Simulation summary

## HfNb3O8 (space group Pmmm), +1.6% biaxial strain in the (001) plane
r2SCAN results
lattice constant a: 3.069 Å
lattice constant b: 6.974 Å
lattice constant c: 6.884 Å
density: 6.595 g/cm³
mean distance to the nearest neighbour: 2.050 Å
shortest distance from Hf to its first shell of neighbours: 2.071 Å

## cubic indium telluride (In3Te4) (space group Fd-3m, No. 227)
PBEsol results
lattice constant a: 12.35 Å
density: 6.036 g/cm³
mean distance to the nearest neighbour: 2.884 Å

## orthorhombic ordered PbGe0.5Si2.5 (space group Cmm2, No. 35)
PBE results
lattice constant a: 8.224 Å
lattice constant b: 8.268 Å
lattice constant c: 5.977 Å
density: 5.127 g/cm³
mean distance to the nearest neighbour: 2.488 Å
shortest distance from Ge to its first shell of neighbours: 2.470 Å

## cubic calcium magnesium germanide (CaMgGe) (space group F-43m, No. 216)
PBEsol results
lattice constant a: 6.722 Å
density: 2.997 g/cm³
mean distance to the nearest neighbour: 2.911 Å

## orthorhombic antimony(III) sulfide (Sb2S3) (space group Pnma, No. 62), -1.5% uniaxial strain along [010]
PBE+D3(BJ) results
lattice constant a: 11.22 Å
lattice constant b: 3.788 Å
lattice constant c: 10.99 Å
density: 4.827 g/cm³
mean distance to the nearest neighbour: 2.540 Å
shortest distance from S to its first shell of neighbours: 2.503 Å
expt.: Sb2S3 (Pnma): a = 11.305, b = 3.836, c = 11.223 Å (225 K, diffraction, on the paper's own axes); unstrained Sb2S3 (Pnma): density = 4610 kg/m³, or 4.61 g/cm³

## Ba2Cu2PSb (space group P-6m2), +1% biaxial strain in the (0001) plane
PBEsol results
lattice constant a: 4.392 Å
lattice constant c: 9.301 Å
density: 5.927 g/cm³
mean distance to the nearest neighbour: 2.805 Å
shortest distance from Ba to its first shell of neighbours: 3.345 Å
longest distance from Ba to its first shell of neighbours: 3.539 Å

## cubic ordered SrHf0.5Ti0.5O3 (space group Fm-3m, No. 225), +2.4% biaxial strain in the (111) plane
PBE results
lattice constant a: 8.163 Å
density: 6.083 g/cm³
mean distance to the nearest neighbour: 2.167 Å
shortest distance from O to its first shell of neighbours: 1.993 Å
longest distance from O to its first shell of neighbours: 2.088 Å
strain normal to the (111) plane: -1.620 %

## rhombohedral titanium cobalt nickel silicide (TiCoNiSi3) (space group R3m, No. 160), -2% biaxial strain in the (0001) plane
PBE results
lattice constant a: 3.764 Å
lattice constant c: 19.88 Å
density: 5.100 g/cm³
mean distance to the nearest neighbour: 2.324 Å
shortest distance from Ni to its first shell of neighbours: 2.356 Å
longest distance from Ni to its first shell of neighbours: 2.567 Å

## CdZnSSe (space group Pmm2), +1.6% biaxial strain in the (001) plane
PBE results
lattice constant a: 4.140 Å
lattice constant b: 4.190 Å
lattice constant c: 5.766 Å
density: 4.795 g/cm³
mean distance to the nearest neighbour: 2.475 Å
shortest distance from S to its first shell of neighbours: 2.413 Å

## CdHgS2 (space group P3m1)
PBEsol results
lattice constant a: 4.151 Å
lattice constant c: 6.752 Å
density: 6.215 g/cm³
mean distance to the nearest neighbour: 2.535 Å

## orthorhombic iron cobalt boride (FeCoB2) (space group Pmn21, No. 31)
PBE results
lattice constant a: 2.991 Å
lattice constant b: 5.317 Å
lattice constant c: 3.959 Å
density: 7.196 g/cm³
mean distance to the nearest neighbour: 1.960 Å
shortest distance from B to its first shell of neighbours: 1.810 Å

## ReSTe (space group P-6m2)
PBE+D3(BJ) results
lattice constant a: 3.315 Å
lattice constant c: 12.73 Å
density: 9.482 g/cm³
mean distance to the nearest neighbour: 2.554 Å
shortest distance from Re to its first shell of neighbours: 2.397 Å
longest distance from Re to its first shell of neighbours: 2.711 Å